First-principles data

GFN1-xTB (tight binding) gives tetragonal HfSi5N8 in I-4, no. 82 a mean electron mass of 4.35 m_e. r²SCAN gives hexagonal ordered NiP0.5As0.5 in P-6m2, no. 187 ((0001)-plane biaxial strain: +1%) a density of states within about 0.2 eV of the Fermi level of 0.438 states/eV per atom. GGA-PBE predicts that trigonal MnCoNi in P3m1, no. 156 has a net moment of 1.34 μB/atom. PET-MAD-S 1.6 (machine-learned potential) gives orthorhombic CaMgS2 in Imma, no. 74 an energy of formation of -2.05 eV/atom. RPBE gives a sheet of CdF2 (+3.2% uniaxial strain along a shortest lattice vector, other dimensions held) (remark: without LO-TO splitting) a top optical phonon of 306 cm-1. GGA-PBEsol gives monoclinic ordered Sc0.875Al0.125N in C2/m, no. 12 (+0.5% uniaxial deformation along [010]) a longest distance from N to its first shell of neighbours of 2.278 Å and a mean transverse strain of -0.097 %. GGA-PBEsol gives orthorhombic Fe2PtNi5 in Pmmm, no. 47 ((100)-plane biaxial strain: -1.2%) a net moment of 1.17 μB/atom. PBE+D3(BJ) predicts that monoclinic Ga2AlN3 in Cm, no. 8 (+1.5% uniaxial deformation along [100]) has a calculated band gap of 2.57 eV. Experiment gives Ga2AlN3 (alloy, P63mc) a band gap of 4.09 eV (film, photoluminescence peak). PBE+U predicts that LiNiPtO4 in Pmc21 has a net moment of 0.15 μB/atom. PET-OMat-S (machine-learned potential) gives monoclinic Mo2CoNiSi8 in P2/m, no. 10 a bulk modulus of 156 GPa. revPBE+D3(BJ) gives CuAu-ordered GaInSb2 in P-4m2 a volume of 31.5 Å³/atom. GGA-PBEsol predicts that BaCaPd4Bi4 in I4/mmm has an energy of formation of -0.43 eV/atom. GGA-PBEsol predicts that LiH in Fm-3m has a volume of 7.9 Å³/atom. In the lab, it shows a volume of 8.45 Å³/atom (diffraction). HSE06@PBE predicts that monoclinic InGaTe3 in Cm, no. 8 has a calculated smallest direct gap of 0.827 eV. r²SCAN predicts that TaNbPt6 in P4/mmm has a density of states within about 0.2 eV of the Fermi level of 1.248 states/eV per atom. GGA-PBEsol gives trigonal TaHfN2 in P3m1, no. 156 a calculated band gap of 0.00 eV.